DFT (LDA) run on GeMn3Sn2 [P6/mmm, No. 191], Sb-on-Sn substitution (Sb_Sn), 1 in 12 finished: N(E) within ~0.4 eV of E_F = 0.864 states/eV per atom, spin polarization around the Fermi energy = 4.42 %, total spin moment per cell = 38.97 Bohr magnetons, largest atomic spin magnetic moment = 2.257 Bohr magnetons
r2SCAN+SOC run on IrLa2Pd [Fm-3m, No. 225] (remark: doubtful: it includes the strain energy of another functional's geometry) finished: enthalpy of formation = -0.7 eV/atom
DFT-PBEsol run on GdLuO3 [Pnma, No. 62], (001) surface, 8.4 Å film finished: conduction band minimum below the vacuum level = 2.8 eV
vdW-DF3-opt1 run on NbRu3Ta5W3 [Pm, No. 6], neutral Ru vacancy (V_Ru) (site 1 of 3), 24-atom cell (remark: doubtful: the average over energy may be far from the value at the Fermi level itself, and can even change the other way) finished: N(E) within ~0.4 eV of E_F = 0.519 states/eV per atom
HSEsol run on Sc2TiZn3 [P4/mmm, No. 123], (110) surface, 4.6 Å film finished: work function φ = 4.0 eV
r2SCAN+SOC run on ordered Zr0.4Ti0.6N [Immm, No. 71], (010) surface, 6.6 Å film (remark: doubtful) finished: N(E) within ~0.2 eV of E_F = 0.457 states/eV per atom
DFT-r2SCAN run on SnGeSi2O8 [P2/m] finished: computed largest eigenvalue gap in the neighborhood of the Fermi level = 3.402 eV, computed gap between the highest occupied and lowest unoccupied levels = 3.402 eV
DFT (LDA) run on HfTiSnS6 [Cm], sheet, 2 layers finished: electron band mass = 0.57 m₀
DFT-PBEsol run on O7Sc2V2 [C2/m, No. 12] finished: net spin moment = 0.2 Bohr magnetons per atom
DFT-HSE06 run on B4Gd [P4/mbm, No. 127], C-on-B substitution (C_B) (site 3 of 3), 1 in 32 finished: N(E) within ~0.4 eV of E_F = 0.102 states/eV per atom, spin polarization around the Fermi energy = -7.25 %, total spin moment per cell = 56.19 Bohr magnetons, largest atomic spin magnetic moment = 7.019 Bohr magnetons
DFT-r2SCAN run on Sc3NiAl5 [P-62m], (10-10) surface, 11.6 Å film finished: surface energy = 1.6 J/m2
DFT-HSE06 run on LiAlSe2 [I-42d], (110) surface, 8.3 Å film finished: computed smallest direct gap = 3.857 eV; vs expt.: bulk LiAlSe2 (Pna21): band gap 3.6 eV (powder, optical band gap)
DFT-r2SCAN run on NiSbO2 [C2221], (110) surface, 8.8 Å film finished: N(E) within ~0.2 eV of E_F = 0.122 states/eV per atom, spin polarization around the Fermi energy = -62.98 %, largest atomic spin magnetic moment = 1.019 Bohr magnetons
TASK run on Cu2S3Si, (010) film, about 11 Å thick (on the ordered crystal's own axes) finished: conduction band minimum below the vacuum level = 3.8 eV
HISS run on orthorhombic PtSi [Pnma, No. 62], (110) surface, 6.1 Å film finished: N(E) within ~0.2 eV of E_F = 0.289 states/eV per atom
DFT-r2SCAN run on Cu2GaZr [P6_3/mmc, No. 194], (10-10) surface, 7.2 Å film finished: N(E) within ~0.2 eV of E_F = 0.505 states/eV per atom